Simulation summary

At the r2SCAN level, ordered Mg0.5Cd0.25Zn0.25Te (Pmm2, no. 25) shows an energy relative to the P-4m2 ordering of -3.198 meV per atom.
At the PET-OMAD-S (machine-learned potential) level, AuSbTe (C2/c, no. 15) (remark: doubtful: it relaxed to a cell whose proportions differ from the given one's by over 8%) shows an enthalpy of formation of -0.10 eV atom⁻¹.
According to MACE-MPA-0 (machine-learned potential), Ca3La6BC2Pb3 (C2/m, no. 12) has a bulk elastic modulus of 56 GPa.
In experiments on C5H4N2O2 (P21/m), the volume is 10.17 Å³/atom (293 K, diffraction). At the r2SCAN+D3(BJ)-ATM level, C5H4N2O2 (P21/m) shows an average volume per atom of 9.6 Å^3/atom.
According to r2SCAN, Nb2Ir3Co3 (P-6m2, no. 187) has an electronic DOS in a window of about ±0.2 eV centered on the Fermi energy of 0.773 states/eV per atom, a degree of spin polarisation around EF of -48.21 % and a max. atomic spin moment ms of 1.396 μB.
According to AM05, Fe8Co4PbGe3 (P-43m, no. 215) has a magnetic moment of 1.32 Bohr magnetons per atom.
According to r2SCAN, Sc3O (P6_322, no. 182) (ε_biax = +1.5% in the (0001) plane) has a perpendicular strain ε⊥ along the (0001) normal of -0.768 %.
At the r2SCAN+D3(BJ) level, GeTiSe3 (R-3, no. 148) (pressurized to 4.5 GPa) shows a magnetic moment of 0.07 Bohr magnetons per atom.